Computed values

## TiSSe, sheet
DFT-PBEsol results
lattice constant a: 3.408 Å
height between the outermost atoms: 2.967 Å

## ordered W$_{0.5}$Mo$_{0.5}$S$_{2}$ in P$\bar{6}$m2, biaxially strained by +3% in the (0001) plane
optB88-vdW results
computed widest gap near the Fermi level: 0.412 eV
computed gap between filled and empty levels: 0.412 eV
experimental value: unstrained W0.5Mo0.5S2 (alloy, P63/mmc): band gap 1.4 eV (photoluminescence at ambient conditions)

## Li$_{2}$In$_{2}$SeS$_{3}$ in C2, substitutional phosphorus impurity at the sulfur site (site 2 of 2), doped with 16.7% phosphorus
PBEsol+D3(BJ) results
net spin moment of the cell: 1 μB
largest spin moment on one atom: 0.276 μB

## Pt$_{4}$Bi$_{7}$Sb in R3, neutral antisite platinum on the bismuth sublattice (site 3 of 3), 24-atom cell, chemical potentials of the pure elements
PET-OMat-S (machine-learned potential) results
formation energy: 1.15 eV

## rock-salt silver chloride, (0 0 1) surface plane, d$_{slab}$ = 8.4 Å
HSE06@PBE results
ionization energy: 6.72 eV
experimental value: AgCl (Fm-3m): ionisation energy 6 eV (photoemission threshold)

## iron in I4/mmm, neutral interstitial oxygen atom, 32-atom simulation cell
DFT-PBE results
density of states within about 0.4 eV of the Fermi level: 1.279 states/eV per atom
spin polarisation near the Fermi level: 3.22 %
net spin moment of the cell: 3.961 μB
largest spin moment on one atom: 1.753 μB

## LiSc$_{2}$Pt in Fm$\bar{3}$m, substitutional titanium impurity at the scandium site, 1/16 substitution
DFT-PBEsol results
density of states within about 0.4 eV of the Fermi level: 0.693 states/eV per atom

## Hf4ZrC5 in C2/m, (100) surface, 18.9 Å film
DFT-PBEsol results
computed band gap: 0.00 eV

## ordered HgSe$_{0.25}$Te$_{0.75}$ in Cm
PET-OMat-S+D3(BJ) (machine-learned potential) results
elastic Debye temperature: 124.2 K

## AgCuIn$_{4}$ in I422
MACE-MPA-0 (machine-learned potential) results
shear modulus (Hill average): 11.94 GPa
Young's modulus (Hill average): 33.36 GPa
elastic constant C11: 73.29 GPa
elastic constant C12: 46.91 GPa
elastic constant C13: 41.88 GPa
elastic constant C33: 75.47 GPa

## Mg$_{2}$Cd$_{2}$CaZnO$_{6}$ in Cm
DFT (LDA) results
computed band gap: 1.15 eV

## Al$_{2}$Cu in Immm, (0 0 1) surface plane, d$_{slab}$ = 12.4 Å
DFT-PBE results
remark: doubtful: it includes the strain energy of another functional's geometry
surface energy: 0.95 J/m2

## zirconia in Pca2$_{1}$, neutral interstitial hydrogen atom, 24-atom simulation cell
DFT-PBE results
computed widest gap near the Fermi level: 3.891 eV
computed gap between filled and empty levels: 0.000 eV
experimental value: undoped ZrO2 (phase not stated): band gap 5.8 eV

## Ga5P3As2 in Cm, neutral As vacancy (site 1 of 2), 30-atom cell
DFT-PBEsol results
mean outward shift of the defect site's first shell of neighbours: -0.299 Å
largest shift of a host atom: 0.431 Å

## PaPt$_{3}$ in P6$_{3}$/mmc, (0001) surface plane, d$_{slab}$ = 7.5 Å
DFT-PBEsol results
surface energy: 1.55 J/m2

## ordered Zr$_{0.75}$Ti$_{0.25}$O$_{2}$ in C222
MACE-MPA-0 (machine-learned potential) results
shear modulus (Hill average): 38.74 GPa
Young's modulus (Hill average): 107.5 GPa
energy of mixing from TiO2 and ZrO2 in the I41/amd structure: 20.18 meV/atom
Poisson's ratio (Hill average): 0.387
longitudinal speed of sound in a polycrystal: 6.925 km/s
transverse speed of sound in a polycrystal: 2.973 km/s

## zinc-blende Si$_{0.5}$Ge$_{0.5}$, (1 1 0) surface plane, 5.9 Å thick hydrogen-passivated film
DFT-HSE06 results
electron affinity: 2.91 eV

## AlInB$_{2}$O$_{6}$ in R$\bar{3}$
DFT-PBEsol results
bulk modulus: 191 GPa

## Au$_{5}$Sb in R32
DFT (LDA) results
density of states within about 0.4 eV of the Fermi level: 0.294 states/eV per atom

## MgZn$_{5}$O$_{6}$ in Cm, substitutional nitrogen impurity at the oxygen site (site 5 of 6), doped with 16.7% nitrogen
AM05 results
remark: doubtful
net spin moment of the cell: 0.119 μB
largest spin moment on one atom: 0.072 μB

## WGeSi in Amm2
MACE-MPA-0 (machine-learned potential) results
shear modulus (Hill average): 159.8 GPa
Young's modulus (Hill average): 389.4 GPa

## MoSeTe in P$\bar{3}$m1, two-dimensional (2D) nanosheet, 1-layer-thick film
PBE+D2 results
remark: doubtful
ionization energy: 5.49 eV

## B20 cobalt monosilicide, (0 0 1) surface plane, d$_{slab}$ = 8.8 Å
DFT-r2SCAN results
surface energy: 2.10 J/m2

## Sc2Ni2SnTe in R3m, (11-20) surface, 8.6 Å film
DFT-PBEsol results
remark: doubtful: the gap is so narrow that the bands may be crossed or inverted
computed smallest direct gap: 0.030 eV